First-principles data

1. NbPd4 (I4/m): MACE-MPA-0 (machine-learned potential) volume 15.8 Å³ per atom
2. TaYN2 (P6_3/mmc): MACE-MPA-0 (machine-learned potential) (remark: without LO-TO splitting) highest zone-center phonon 591 cm⁻¹
3. TiSi3C4 (P3m1), uniaxial strain ε = +1.6% along [0001]: PET-OMAD-S (machine-learned potential) mean lattice thermal conductivity at 300 K 132.6 W/(m K), lattice thermal conductivity across the c axis at 300 K 169.9 W/(m K), lattice thermal conductivity along the c axis at 300 K 57.97 W/(m K), mean lattice thermal conductivity at 300 K with a single isotope of each element 148.6 W/(m K)
4. AlGa3N2Sb2 (P3m1): DFT-LDA formation energy -0.43 eV per atom
5. AgScBaSe3 (Cmcm): PET-OMAD-S (machine-learned potential) volume 24.5 Å³ per atom
6. BeSnSe2 (P6_3mc): DFT-LDA density of states within about 0.2 eV of the Fermi level 0.079 states/eV per atom
7. ZnHgCd2Se4 (P3m1): PET-MAD-S 1.6+D3(BJ) (machine-learned potential) shear modulus (Hill average) 16.71 GPa, Young's modulus (Hill average) 45.31 GPa, elastic constant C11 73.31 GPa, elastic constant C12 42.02 GPa, elastic constant C13 37.29 GPa, elastic constant C33 92.73 GPa
8. Mo2Ta (Cmme): OFR2 (remark: doubtful: it includes the strain energy of another functional's geometry) formation energy -0.05 eV per atom
9. ZrLi2KCsSe4 (P2), uniaxial strain ε = -3% along [100]: MN15-L calculated smallest direct gap 2.864 eV
10. SnMgCl6 (R-3): DFT (PBEsol) electron effective mass 0.64 electron masses
11. ZnRuMg (Imma): HSE06 hybrid DFT density of states within about 0.2 eV of the Fermi level 0.346 states/eV per atom
12. Sb2Se2Te (R3m): DFT-LDA volume 27.2 Å³ per atom; vs experimental value: volume 28.79 Å³/atom (diffraction)
13. SbNSe (P2_1/c): rVV10 (remark: doubtful) lattice constant a 8.626 Å
14. Rb2Sb2STe3 (P1): r2SCAN meta-GGA electron effective mass 0.71 electron masses
15. Pb2Au2LiNaTe4 (P2): HSE06 hybrid DFT calculated band gap 1.40 eV
16. NH4At (P-43m): MS1 volume 14.7 Å³ per atom